Calculated properties

## KLiAu2S2 (space group Amm2), +1.6% biaxial strain in the (001) plane, other dimensions held
r²SCAN+D3(BJ)-ATM results
total energy per atom referenced to zero strain: 1.852 meV atom⁻¹
average in-plane stress (σ_xx + σ_yy)/2 (tensile > 0): 0.741 GPa

## lithium niobium sulfide (LiNbS3) (space group #167), under 16 GPa
PBEsol results
remark: doubtful
electronic density of states near the Fermi level (within about 0.2 eV): 0.107 states/eV per atom

## lanthanum lead tin oxide (La2PbSnO6) (space group #148)
PBE results
remark: without LO-TO splitting
highest phonon wavenumber at q = 0 (without LO–TO splitting): 564 cm⁻¹

## LaY5Ta2O14 (space group C2/m)
HSE06@PBE results
calculated minimum direct energy gap: 5.418 eV

## ordered MgCuSi0.5Ge0.5O4 (space group #44)
PBEsol results
cell volume per atom: 9.8 Å3/atom

## TiW intermetallic (space group #65), (001) plane strained biaxially by +2%
PET-OMat-S (machine-learned potential) results
cell volume per atom: 16.4 Å3/atom

## hafnium vanadium selenide (HfVSe4), ultrathin sheet, uniaxial strain of -1% parallel to the shortest primitive vector
PBE results
electronic density of states near the Fermi level (within about 0.2 eV): 0.384 states/eV per atom
degree of spin polarisation around E_F: 73.45 %
largest atomic spin magnetic moment: 1.513 μB

## hexagonal FeCsF3 (space group #194)
r2SCAN results
largest atomic spin magnetic moment: 3.710 μB

## K5AgS3 (space group P-62m)
PBEsol results
lattice constant a: 8.462 angstrom
lattice constant c: 4.649 angstrom
volumetric mass density: 2.301 g cm⁻³
average nearest-neighbor distance: 2.854 angstrom
minimum first-shell coordination distance d_min of K: 3.007 angstrom
longest K–X distance (X = first-shell neighbor): 3.329 angstrom

## TiTaAl6 (space group Cmmm)
r2SCAN results
remark: doubtful: it includes the strain energy of another functional's geometry
ΔH_f: -0.41 eV/atom

## TiNb2CN2 (space group P3m1), +2.4% uniaxial strain along [11-20]
SevenNet-l3i5 (machine-learned potential) results
total energy per atom referenced to zero strain: 5.040 meV atom⁻¹
uniaxial normal stress (compression negative): 6.215 GPa

## WSnS4 (space group Pmma)
LDA results
remark: doubtful: it includes the strain energy of another functional's geometry
ΔH_f: -0.45 eV/atom

## CuAgAs2S2 (space group #26), uniaxial strain ∥ [100]: +1.6%
PBEsol results
cell volume per atom: 20.8 Å3/atom

## SrCu2Ga intermetallic (space group #166), uniaxial strain ∥ [0001]: -0.5%
r2SCAN results
cell volume per atom: 20.7 Å3/atom
experiment: unstrained SrCu2Ga (R-3m): volume 20.96 Å³/atom (diffraction)

## ordered MgGe0.5Si0.5O3 (space group #146)
MACE-MPA-0+D3(BJ) (machine-learned potential) results
ΔH_f: -2.68 eV/atom

## ordered In0.4Ga0.4Al0.2As (space group #160)
RPBE results
calculated minimum direct energy gap: 0.162 eV

## LiInPI (space group R3m)
PBE results
cell volume per atom: 27.7 Å3/atom

## zirconium tantalum aluminum carbide (Zr3Ta3Al2C4) (space group #156)
PBEsol results
electronic density of states near the Fermi level (within about 0.4 eV): 0.325 states/eV per atom

## ordered Cd0.25Zn0.75Ni2O4 (space group #115)
r2SCAN results
magnetic moment per atom: 0.29 μB/atom

## MgGeN2 (space group #166), uniaxial strain ∥ [0001]: +1.6%
PBE results
calculated energy band gap: 2.14 eV
experiment: MgGeN2 (Pna21): band gap 4.28 eV (film, optical transmittance)

## In2PAs (space group P-4m2), +2% uniaxial strain along [100]
LAK results
calculated minimum direct energy gap: 0.760 eV

## platinum palladium silicide (PtPdSi2) (space group #9)
PBE results
volumetric mass density: 9.770 g cm⁻³
average nearest-neighbor distance: 2.449 angstrom
lattice constant a: 7.106 angstrom
unit-cell parameter b: 11.27 angstrom
lattice constant c: 7.032 angstrom
lattice angle β of the conventional cell: 120.3 deg

## MoSiC2 (space group P3m1), P3m1 order with 25% unlike pairs
revPBE results
electronic density of states near the Fermi level (within about 0.4 eV): 0.406 states/eV per atom

## Cu3Ag3Sn2 intermetallic (space group #160)
r2SCAN results
remark: doubtful: it includes the strain energy of another functional's geometry
ΔH_f: 0.15 eV/atom